PBEsol run on tetragonal lead titanate (P4mm), [001]–[100] shear strain: +2.25% finished: lowest zone-centre optic mode frequency (negative when imaginary) = 94.39 cm⁻¹, mean high-frequency relative permittivity = 6.983, static refractive index n(0) averaged over directions = 2.643; vs measured: unstrained PbTiO3 (P4mm): electronic permittivity 7 (300 K), refractive index 2.668 (ceramic, at 633 nm, 300 K, ellipsometry)
SevenNet-0 (machine-learned potential) run on cubic Co8N (Fm-3m) finished: lowest zone-centre optic mode frequency (negative when imaginary) = 119.0 cm⁻¹
r2SCAN run on orthorhombic BeCd3Se2Te2 (Pmm2), at the lattice parameters of BeMg3Se2Te2 finished: lowest zone-centre optic mode frequency (negative when imaginary) = 21.55 cm⁻¹
r2SCAN run on rhombohedral AgGeP (R3m) finished: lowest zone-centre optic mode frequency (negative when imaginary) = 70.89 cm⁻¹
PBEsol run on tetragonal Ag2ZnPbTe4 (I-42m) finished: lowest zone-centre optic mode frequency (negative when imaginary) = 32.45 cm⁻¹
r2SCAN run on chalcopyrite-type CuPN2 finished: lowest zone-centre optic mode frequency (negative when imaginary) = 121.0 cm⁻¹, κ_L along the c axis at 300 K = 17.90 W/(m·K)
PET-MAD-S 1.6 (machine-learned potential) run on rhombohedral In2Ga3As4Sb (R3m) finished: lowest zone-centre optic mode frequency (negative when imaginary) = 34.64 cm⁻¹
r²SCAN+rVV10 run on orthorhombic WReSSe3 (Pmn21) finished: lowest zone-centre optic mode frequency (negative when imaginary) = 21.97 cm⁻¹
r2SCAN run on orthorhombic YRuIr (Imma), (001) biaxial strain, ε = +3% finished: lowest zone-centre optic mode frequency (negative when imaginary) = -37.44 cm⁻¹
HSE06 run on Tl2SiSe3 (P-1), -0.8% biaxial strain in the (001) plane finished: lowest zone-centre optic mode frequency (negative when imaginary) = 22.83 cm⁻¹
MACE-MPA-0 (machine-learned potential) run on tetragonal Li2BaSnO4 (I-42m) finished: lowest zone-centre optic mode frequency (negative when imaginary) = 118.8 cm⁻¹
HSE06 run on D022 VNi3 (I4/mmm), +1.5% biaxial strain in the (001) plane, other dimensions held finished: lowest zone-centre optic mode frequency (negative when imaginary) = 179.8 cm⁻¹
r2SCAN run on cubic Mn2FeGa, (001) in-plane biaxial strain of -3%, no out-of-plane cell relaxation finished: lowest zone-centre optic mode frequency (negative when imaginary) = 218.9 cm⁻¹
r2SCAN run on tetragonal AgCu2AuSn2 (I4mm), [110]–[001] shear strain: +3.6% finished: lowest zone-centre optic mode frequency (negative when imaginary) = 45.19 cm⁻¹
HSE06 run on monoclinic V2Al3 (C2/m), ε_[001] = -1%, uniaxial finished: lowest zone-centre optic mode frequency (negative when imaginary) = 195.9 cm⁻¹
HSE06 run on triclinic CaAgI5Br (P1) finished: lowest zone-centre optic mode frequency (negative when imaginary) = 24.72 cm⁻¹